First-principles data

[an optimally tuned hybrid with spin-orbit coupling] Ga3AsTe2Se in Cm, #8: calculated band gap = 1.5 eV
[HSE06] ordered Ba0.8Ca0.2TiO3 in P4/mmm, #123: calculated band gap = 3.2 eV
[DD-r2SCANH] zircon-type ScVO4 in I41/amd, #141: calculated band gap = 4.9 eV; vs lab value: optical gap = 3.49 eV (77 K, lowest band of the luminescence excitation spectrum)
[HSE06] K5Na3Ta3Nb5O24 in P1: calculated band gap = 3.6 eV
[HSE06] Ba7Sn(BO3)6 in R-3, #148: calculated band gap = 5.4 eV
[HSE06] RuAl3 in P42/mnm, #136: calculated band gap = 0.5 eV
[B3LYP] ordered CuGa0.125Al0.875O2 in R-3m, #166: calculated band gap = 3.7 eV
[r2SCAN+rVV10] 2H-TaTe2 in P63/mmc: calculated band gap = 0.0 eV; vs lab value: TaTe2 (C2/m): band gap = 0 eV (metallic, no gap)
[r2SCAN+rVV10] Rb2TiO3 in Cmce, #64, ISPIN = 1: calculated band gap = 4.5 eV
[HSE06] ordered Hf0.75Ti0.25O2 in I-42m, #121: calculated band gap = 5.2 eV
[G0W0 with spin-orbit coupling] Bi7ScSb8O32 in C2, #5: calculated band gap = 4.5 eV
[HSE06] Mg3AuAl4(HPO4)4(PO4)4·8H2O in P1, #1: calculated band gap = 2.8 eV
[r²SCAN] Lu7Nb8VC16 in P-1, #2: calculated band gap = 0.0 eV
[r²SCAN] monoclinic MoO2: calculated band gap = 0.0 eV
[HSE06 with spin-orbit coupling] CuGa3As2Te2 in P-4m2, #115: calculated band gap = 0.7 eV
[r2SCANh] Al7SbTe16O44 in P1, #1: calculated band gap = 3.4 eV